First-principles data

- Mg2Cd2Se3Te [R3m]: r²SCAN+D4 calculated largest energy gap near the Fermi level 1.077 eV, calculated energy of the lowest unoccupied state relative to the highest occupied state 1.077 eV
- In4Ga2P5As [Cm]: PBE0 calculated largest energy gap near the Fermi level 1.940 eV, calculated energy of the lowest unoccupied state relative to the highest occupied state 1.940 eV
- MgScSnN3 [Cc], carbon dopant on a nitrogen site (C_N) (next to 1 Mg, 2 Sc and 1 Sn), 1 out of 24: DD-RSH-CAM calculated largest energy gap near the Fermi level 2.233 eV, calculated energy of the lowest unoccupied state relative to the highest occupied state 2.233 eV, M_tot per cell 1 μ_B, maximum local spin moment 0.533 μ_B
- Ba3SiO [Pnma]: vdW-DF-C09 calculated largest energy gap near the Fermi level 0.254 eV, calculated energy of the lowest unoccupied state relative to the highest occupied state 0.254 eV [measured: band gap 0.62 eV (orthorhombic inverse perovskite, ceramic, 300 K, diffuse reflectance)]
- Zn7S4Se3 [Cm], Al substituting for Zn (site 4 of 7), 1 in 14: HSE06 calculated largest energy gap near the Fermi level 2.670 eV, calculated energy of the lowest unoccupied state relative to the highest occupied state 0.000 eV
- half-Heusler TiIrAs, phosphorus dopant on an arsenic site (P_As), 1 out of 16: evGW0@r²SCAN calculated largest energy gap near the Fermi level 0.918 eV, calculated energy of the lowest unoccupied state relative to the highest occupied state 0.918 eV
- monoclinic GdNbO4, silver dopant on a niobium site (Ag_Nb), 1 out of 4: HSE06 calculated largest energy gap near the Fermi level 2.650 eV, calculated energy of the lowest unoccupied state relative to the highest occupied state 1.946 eV, M_tot per cell 28 μ_B, maximum local spin moment 6.842 μ_B [measured: undoped GdNbO4 (monoclinic fergusonite, C2/c): band gap 4.93 eV (powder, UV-vis diffuse reflectance)]
- BaB2GeO6 [R-3], aluminum dopant on a boron site (Al_B), doped with 12.5% aluminum: HSE06 calculated largest energy gap near the Fermi level 5.866 eV, calculated energy of the lowest unoccupied state relative to the highest occupied state 5.866 eV
- LiSb3O8 [P2_1/c], neutral oxygen vacancy (V_O) (site 1 of 4), 48-atom supercell: HSE06 calculated largest energy gap near the Fermi level 2.515 eV, calculated energy of the lowest unoccupied state relative to the highest occupied state 2.515 eV
- CaAl2Se4 [Cccm]: LDA calculated largest energy gap near the Fermi level 2.684 eV, calculated energy of the lowest unoccupied state relative to the highest occupied state 2.684 eV
- CaMgSbI, sheet: HSE06 calculated largest energy gap near the Fermi level 2.132 eV, calculated energy of the lowest unoccupied state relative to the highest occupied state 2.132 eV
- In2GaAl3Sb6 [Pm], silicon dopant on an antimony site (Si_Sb) (site 4 of 6), 1 out of 24: LDA calculated largest energy gap near the Fermi level 0.297 eV, calculated energy of the lowest unoccupied state relative to the highest occupied state 0.000 eV